First-principles data

Task: estimate the GGA-PBEsol result for KAlO3 (P4mm).
Answer: cell volume per atom 13.8 Å³ per atom

Q: What does r²SCAN give for HgSiF6 (#148)?
A: The cell volume per atom is 12.4 Å³ per atom.

Task: estimate the HSEsol result for Ti2Rh2BiAs (#115).
Answer: theoretical VBM–CBM gap 1.44 eV

Task: estimate the GGA-PBEsol result for Al5P3As2 (Imm2) (at 2 GPa) (remark: without LO-TO splitting).
Answer: highest phonon wavenumber at q = 0 (without LO–TO splitting) 449 cm⁻¹

Q: What does PET-MAD-S 1.6 (machine-learned potential) give for baddeleyite-type TiO2 (#14) (+1.5% (001) biaxial strain) (remark: doubtful)?
A: The cell volume per atom is 10.4 Å³ per atom.
Experiment gives unstrained TiO2 (P21/c) a volume of 8.68 Å³/atom (diffraction).

Q: What does GGA-PBEsol give for ilmenite-type ZnSnO3 (#148) (under uniaxial strain of +2.4% in the [0001] direction) (remark: without LO-TO splitting)?
A: The highest phonon wavenumber at q = 0 (without LO–TO splitting) is 599 cm⁻¹.

Task: estimate the LDA result for RbLi2O3 (#44) (remark: doubtful: it includes the strain energy of another functional's geometry).
Answer: ΔH_mix relative to RbO (Immm) and LiO (Immm) 102.6 meV atom⁻¹

Q: What does r²SCAN give for CuAuCdGeS3Te (#1)?
A: The cell volume per atom is 23.2 Å³ per atom.

Task: estimate the r2SCAN+D3(BJ) result for CdGa2HfO6 (#164).
Answer: ρ_calc 7.498 g/cm^3, average distance from each atom to its closest neighbor 1.960 Å, unit-cell parameter a 3.415 Å, unit-cell edge length c 11.54 Å and average distance from the Hf site to its 6 nearest neighbors 2.125 Å

Q: What does AM05 give for BaAu2Sn2 (I4/mmm) (remark: doubtful: it relaxed to a cell whose proportions differ from the given one's by over 8%)?
A: The density of states within about 0.2 eV of the Fermi energy is 0.469 states/eV per atom.

Task: estimate the LDA result for ordered Mg0.5Hg0.5O (#166).
Answer: average electron effective mass 0.37 m₀

Q: What does DD-RSH-CAM+SOC give for CsAuTe2Se (#15)?
A: The theoretical VBM–CBM gap is 1.40 eV.

Task: estimate the GGA-PBEsol result for AlB2-type MnB2 (P6/mmm) (+1.12% shear strain between [0001] and [11-20]) (remark: doubtful: the result may have an error that comes from the set-up or the analysis).
Answer: largest single-site spin moment (m_max) 2.127 μB
As measured, unstrained MnB2 (P6/mmm) has an ordered moment of 2.6 μB (for Mn, by neutron diffraction).

Task: estimate the LAK result for RuIrGa2 (#225).
Answer: cell volume per atom 14.1 Å³ per atom

Q: What does r²SCAN give for CsGaS2-mC16?
A: The theoretical VBM–CBM gap is 3.76 eV.

Task: estimate the HSE06 result for stannite Cu2ZnGeS4.
Answer: theoretical E_g (direct) 1.640 eV
In the lab, Cu2ZnGeS4 (I-42m) shows a band gap of 2.25 eV (stannite, 300 K, direct).

Task: estimate the r2SCAN+D4 result for ordered MgSbS2Br0.5Cl0.5 (#8).
Answer: cell volume per atom 22.8 Å³ per atom

Q: What does r²SCAN give for WMoRu3Ag3 (#38) (lattice fixed to that of WMoRu3Ir3)?
A: The theoretical VBM–CBM gap is 0.00 eV.

Q: What does HSE12s give for wurtzite MgTe (-0.75% (0001) biaxial strain)?
A: The theoretical VBM–CBM gap is 3.36 eV.
In the lab, unstrained MgTe (β, wurtzite, P63mc) shows a band gap of 3.49 eV (direct).

Q: What does GGA-PBEsol give for Ge8SiC (#44) (-1.2% (001) biaxial strain)?
A: The lowest ω_opt(Γ) (< 0 if imaginary) is 57.30 cm⁻¹.

Task: estimate the r2SCAN+SOC result for Rh3Ag2Sb (#164) (+1.2% (0001) biaxial strain).
Answer: density of states within about 0.2 eV of the Fermi energy 0.828 states/eV per atom, E_strain 4.527 meV atom⁻¹ and average of the two in-plane principal stresses (tension taken as positive) 3.780 GPa

Task: estimate the r²SCAN result for Ba2N2Cl (#15).
Answer: ρ_calc 4.747 g/cm^3, average distance from each atom to its closest neighbor 2.186 Å, unit-cell parameter a 15.56 Å, b 4.337 Å, unit-cell edge length c 7.153 Å and angle β between the conventional lattice vectors a and c 101.4 degrees

Q: What does GGA-PBEsol give for Sr2Au3Ge (#166) (-1.5% (0001) biaxial strain) (remark: without LO-TO splitting)?
A: The highest phonon wavenumber at q = 0 (without LO–TO splitting) is 168 cm⁻¹.

Task: estimate the TASK result for KRb2TeF (P4/mmm).
Answer: average electron effective mass 0.42 m₀